Simulation summary

With N12-SX, we obtain for alpha-cristobalite SiO2 in P41212 a calculated smallest direct gap of 7.659 eV. Experimentally, SiO2 (P42/mnm) has an optical gap of 8.75 eV (single crystal, 290 K, optical absorption threshold). With hybrid DFT (HSE06), we obtain for the (110) facet of ordered PbSe0.75Te0.25 in P4/mmm, #123 (slab thickness = 15.5 Å) a calculated smallest direct gap of 1.006 eV. With WC, we obtain for the (100) surface of PdAgO2 in C2/m (17.2 Å film) (remark: doubtful: the gap is so narrow that the bands may be crossed or inverted) a calculated smallest direct gap of 0.422 eV. With hybrid DFT (HSE06), we obtain for the (100) facet of Mg1 S1 Se2 Zn2 in I-4m2, #119 (slab thickness = 7.9 Å) a calculated smallest direct gap of 3.272 eV. Calculations on As1 Ga3 P2 in C2/m, #12 with OFR2 yield a calculated smallest direct gap of 1.103 eV. Calculations on the (001) facet of rhodium molybdenum oxide Rh2MoO6 in P4_2/mnm, #136 (slab thickness = 9.0 Å) with hybrid DFT (HSE06) (remark: doubtful) yield a calculated smallest direct gap of 0.675 eV. Calculations on an atomically thin sheet of Cd1 Cl1 I1 in P2_1/m, #11 (number of layers: 2) with HSE06+D3 yield a calculated smallest direct gap of 3.745 eV. With DFT (r2SCAN), we obtain for the (010) surface of Bi2SSe2 in Pnma (4.1 Å film) a calculated smallest direct gap of 1.824 eV. With N12-SX, we obtain for the (10-11) facet of O12 Sc6 Te1 in R-3, #148 (slab thickness = 11.8 Å) a calculated smallest direct gap of 4.823 eV. With DFT-LDA, we obtain for the (010) facet of As1 Bi1 Ca2 Cd1 in Cmc2_1, #36 (slab thickness = 8.1 Å) a calculated smallest direct gap of 0.650 eV. Calculations on the (100) facet of ordered In0.2Ga0.8P0.8Sb0.2 in Imm2, #44 (slab thickness = 7.9 Å) with DFT (PBEsol) yield a calculated smallest direct gap of 1.064 eV. Calculations on the lead tin mercury sulfide Pb2Sn2HgS5 in Cm, #8 with HISS+SOC yield a calculated smallest direct gap of 0.984 eV. With DFT (r2SCAN), we obtain for the (11-20) facet of Br6 Cs1 Sb1 Sr1 in P312, #149 (slab thickness = 15.2 Å) (remark: doubtful: the cells may differ in a second way, such as a distortion that only some of them made, so their differences needn't come from the stated change) a calculated smallest direct gap of 3.033 eV. Calculations on the (101) facet of rubidium osmium oxide Rb2OsO4 in I-42m, #121 (slab thickness = 10.2 Å) with sX-LDA yield a calculated smallest direct gap of 2.117 eV. With hybrid DFT (HSE06), we obtain for Sr2GeO4 (strontium orthogermanate) in Fddd, #70 a calculated smallest direct gap of 5.352 eV. Calculations on ordered Mg0.2Cd0.4Hg0.4S in I-4m2, #119 with HISS+SOC yield a calculated smallest direct gap of 2.115 eV. With HSE12s, we obtain for the zirconium tin selenide Zr2Sn3Se10 in C2/m, #12 a calculated smallest direct gap of 1.486 eV. Calculations on the (010) facet of niobium vanadium oxide NbVO5 in P2_1/m, #11 (slab thickness = 9.2 Å) with OFR2 yield a calculated smallest direct gap of 1.684 eV. Calculations on the (110) surface of BaNb2O6 in C2/m (10.8 Å film) with HISS yield a calculated smallest direct gap of 6.160 eV. When bulk BaNb2O6 (C2221) is measured, the band gap is 3.84 eV (powder, diffuse reflectance). With EV93, we obtain for the (100) facet of rubidium nickel sulfide Rb2NiS2 in Immm, #71 (slab thickness = 10.3 Å) (remark: doubtful: the gap is so narrow that the bands may be crossed or inverted) a calculated smallest direct gap of 0.176 eV. Calculations on the (001) surface of Rb2PdH2 in I4/mmm (12.7 Å film) with hybrid DFT (HSE06) yield a calculated smallest direct gap of 2.041 eV. Calculations on the (101) facet of calcium tungsten nitride Ca3W2N6 in I4/mmm, #139 (slab thickness = 7.6 Å) with HISS+SOC yield a calculated smallest direct gap of 2.047 eV. Calculations on the (11-20) facet of ordered Mg0.25Cd0.75S0.75Se0.25 in P3m1, #156 (slab thickness = 4.1 Å) with hybrid DFT (HSE06) yield a calculated smallest direct gap of 3.482 eV. Calculations on ordered Cd0.5Hg0.5Te in Pnma, #62 with hybrid DFT (HSE06) yield a calculated smallest direct gap of 1.029 eV.